With GGA-PBEsol, we obtain for Ga2 Se6 Zn3 [#146] (-1% [0001] uniaxial strain) (remark: doubtful) a static εr of 10.6.
Calculations on Be2Hg2STe3 [Pmm2] (-3% biaxial strain in the (001) plane, other dimensions held) with r2SCAN0 yield a calculated minimum direct band gap of 1.970 eV.
When unstrained InTaO4 (P2/c) is measured, the highest zone-centre phonon is 829 cm⁻¹ (powder, Raman scattering). Calculations on wolframite-type InTaO₄ (+1% [010] uniaxial strain) with GGA-PBEsol (remark: without LO-TO splitting) yield an ω_max(Γ) of 798 cm⁻¹.
With GGA-PBEsol, we obtain for Ba6 S6 Se2 Zr1 [#225] a ⟨ε∞⟩ of 5.107, a direction-averaged n(0) of 2.260 and a Δn (ne − no) of 0.000.
With HISS, we obtain for WNbMo4 [P-3m1] a calculated bandgap energy of 0.00 eV.
Calculations on LaPd2Sn [R-3m] with PET-OMat-S (machine-learned potential) yield a ΔEf of -0.84 eV atom⁻¹.
Calculations on MoNiGe [Pnma] with MACE-MPA-0 (machine-learned potential) yield an average volume per atom of 13.5 Å^3/atom.
With PET-MAD-S 1.6+D3(BJ) (machine-learned potential), we obtain for As1 Ga3 P2 [#186] a κl,avg (300 K) of 40.62 W/m-K, a κ_lat ⊥ c at 300 K of 44.78 W/m-K, a lattice contribution to the c-axis thermal conductivity at 300 K of 32.32 W/m-K and a lattice thermal conductivity (κxx + κyy + κzz)/3 at 300 K with one isotope per element of 42.16 W/m-K.
Calculations on LaSc2LuO6 [P3m1] (on the lattice of LaY2LuO6) with GGA-PBEsol yield a frequency of the lowest Γ-point optical mode (negative values denote imaginary frequencies) of 49.76 cm⁻¹, a ⟨ε∞⟩ of 4.938, a direction-averaged n(0) of 2.222 and a Δn (ne − no) of -0.032.
With SCAN+rVV10, we obtain for Ag2 Al2 La1 [#139] a calculated bandgap energy of 0.00 eV.
With vdW-DF3-opt2, we obtain for Al1 Nb2 V3 [#166] an average volume per atom of 15.0 Å^3/atom.
In the lab, unstrained Ti (P63/mmc) shows a volume of 17.64 Å³/atom (diffraction). With optB88-vdW, we obtain for omega-phase Ti (-1.5% [0001] uniaxial strain) an average volume per atom of 16.6 Å^3/atom.
With r2SCAN+SOC, we obtain for Au1 Mn3 N1 [#221] (remark: not the ground state) a DOS within ~0.2 eV of EF of 0.251 states/eV per atom, a maximum local spin moment of 3.683 μ_B and a magnitude of the largest atomic orbital magnetic moment of 0.059 μ_B.
With LDA, we obtain for Cl2 F2 K1 Rb1 [#63] (remark: doubtful: it includes the strain energy of another functional's geometry) a ΔEf of -2.03 eV atom⁻¹.
Calculations on Au1 Mo1 Pt2 [#123] (lattice parameters set to MoPt₂Cu values) with r²SCAN (remark: without LO-TO splitting) yield an ω_max(Γ) of 275 cm⁻¹.
Calculations on Cu4 S3 Se3 Zr2 [#8] (-3% isotropic strain within the (001) plane) with r²SCAN yield a unit cell dimension a of 18.49 Å, a lattice constant b of 3.697 Å, a c-axis lattice parameter of 6.875 Å, a ρ_calc of 5.474 g/cm³, an average nearest-neighbor distance of 2.327 Å and a shortest S–neighbor distance in the first coordination shell of 2.246 Å.
With r²SCAN, we obtain for Lu1 P1 Pd1 [#38] a calculated bandgap energy of 0.00 eV.
Calculations on TaNb2W3 [P4/mmm] with TPSS yield a DOS within ~0.4 eV of EF of 0.720 states/eV per atom.
With PET-OMAD-S (machine-learned potential), we obtain for Ru1 Sn1 [#221] an average volume per atom of 16.3 Å^3/atom.
With HSE12+SOC, we obtain for CsRbPtC2 [P3m1] a calculated bandgap energy of 1.89 eV.
With HSE, we obtain for CuIn2SnBi [P3m1] an average volume per atom of 25.9 Å^3/atom.
Calculations on Ge1 Hf1 Mo1 [#62] (+4.5% isotropic strain within the (100) plane) with r²SCAN (remark: without LO-TO splitting) yield an ω_max(Γ) of 269 cm⁻¹.
With PET-OMat-S (machine-learned potential), we obtain for Cd3Mg3S4Te2 [P3m1] (remark: without LO-TO splitting) an ω_max(Γ) of 368 cm⁻¹.
With HSE, we obtain for PbSi3CGe3 [Pmm2] (remark: doubtful) a calculated minimum direct band gap of 0.622 eV.